DFT results

formula; symmetry; case; functional; remark; result; experiment
trigonal CdZnSSe; P3m1; (0001) biaxial strain, ε_∥ = -2.4%, ε_⊥ = 0; DFT-HSE06; -; theoretical energy band gap 2.27 eV; Cd0.5Zn0.5S0.5Se0.5 (wurtzite, P63mc): band gap = 2.43 eV (film, 300 K, optical transmission)
orthorhombic Zr₃Ti₅N₄ (zirconium titanium nitride); Imm2; -; DFT (LDA); -; DOS near E_F (about ±0.4 eV) 0.564 states/eV per atom; -
trigonal AgCs₂GaF₆ (silver cesium gallium fluoride); P3̄m1; -; r2SCAN+SOC; -; CBM effective mass 0.59 mₑ; -
monoclinic CuNiO₂ (copper nickel oxide); C2/m; biaxial ε_∥ = -0.5%, (001) plane; N12; -; theoretical energy band gap 0.00 eV; CuNiO2 (phase not stated): band gap = 2.4 eV (sol-gel film, grain size 115 nm)
1T-hafnium diselenide; P3̄m1; -; r2SCAN+D3(BJ); doubtful: two programs disagree under rev-vdW-DF2; c-axis phonon thermal conductivity κ_ph at T = 300 K 2.147 W m⁻¹ K⁻¹; -
tetragonal In₂NAs; P4̄m2; -; PET-OMAD-S (machine-learned potential); -; incompressibility 84 GPa; -
B8 magnesium telluride; -; biaxial ε_∥ = -3%, (112̄0) plane; TASK; -; theoretical minimum direct band gap 4.035 eV; unstrained MgTe (F-43m): band gap = 3.6 eV
rhombohedral Cd₅PbSSe₅; R3; -; DFT-r2SCAN; -; mean atomic volume 29.8 Å3/atom; -
tetragonal KTlH₂I₄; I422; -; DFT-r2SCAN; -; mean atomic volume 34.3 Å3/atom; -
monoclinic Be₂Cl₃I; Cm; -; CAM-B3LYP; -; theoretical minimum direct band gap 9.348 eV; -
rhombohedral Ba₂STe; R3m; -; WC; doubtful: it includes the strain energy of another functional's geometry; ΔE (vs. R3̄m phase) 51.01 meV/atom; -
rhombohedral Li₂TlAsI₆; R3̄; -; r2SCAN+SOC; -; formation enthalpy -0.88 eV/atom; -
MnCoAl4; P4/mmm; -; DFT-PBEsol; -; net magnetization 0.23 μ_B/atom; -
cubic Ba₂YSbO₆; Fm3̄m; at the lattice parameters of Ba₂ScSbO₆; TPSS; -; theoretical minimum direct band gap 4.796 eV; -
orthorhombic intermetallic YCoSn₂; Cmcm; -; DFT-HSE06; -; DOS near E_F (about ±0.2 eV) 0.333 states/eV per atom; -
orthorhombic Cd₂Hg₂S₃Se; Amm2; -; DFT-r2SCAN; -; CBM effective mass 0.06 mₑ; -
trigonal LiBiH₆ (lithium bismuth hydride); P312; -; DFT-PBEsol; -; lowest Γ-point phonon frequency excluding acoustic modes (imaginary reported as negative) 113.3 cm⁻¹; -
trigonal YLiSe₂ (yttrium lithium selenide); P3̄m1; -; DFT-PBEsol; -; incompressibility 42 GPa; -
orthorhombic intermetallic PtIr; Pmmn; -; DFT-PBEsol; -; "DOS near E_F (about ±0.2 eV) 1.128 states/eV per atom; ⟨v_F⟩ 4.041 10⁵ m/s; G_VRH 152.2 GPa; VRH-averaged elastic modulus E 396.5 GPa; Poisson's ratio (Voigt–Reuss–Hill average) 0.303; polycrystalline longitudinal sound velocity 4.932 km s⁻¹"; -
K2NiF4-type C2S; -; (100) biaxial strain, ε_∥ = +3%, ε_⊥ = 0; DFT-r2SCAN; -; theoretical energy band gap 4.84 eV; -
trigonal silver aluminium selenide; P3m1; biaxial ε_∥ = -1.5%, (0001) plane; WC; -; theoretical energy band gap 0.74 eV; unstrained AgAlSe2 (chalcopyrite, I-42d): band gap = 2.55 eV
trigonal CsTiO₆Cl; P312; -; DFT (LDA); -; incompressibility 73 GPa; -
cubic MgY₃N (magnesium yttrium nitride); Pm3̄m; biaxial ε_∥ = -3%, (001) plane; SCAN; -; theoretical energy band gap 0.00 eV; -
monoclinic Rb₄AuI₂Cl; P2/m; -; r2SCAN+D3(BJ)-ATM+SOC; -; theoretical energy band gap 3.56 eV; -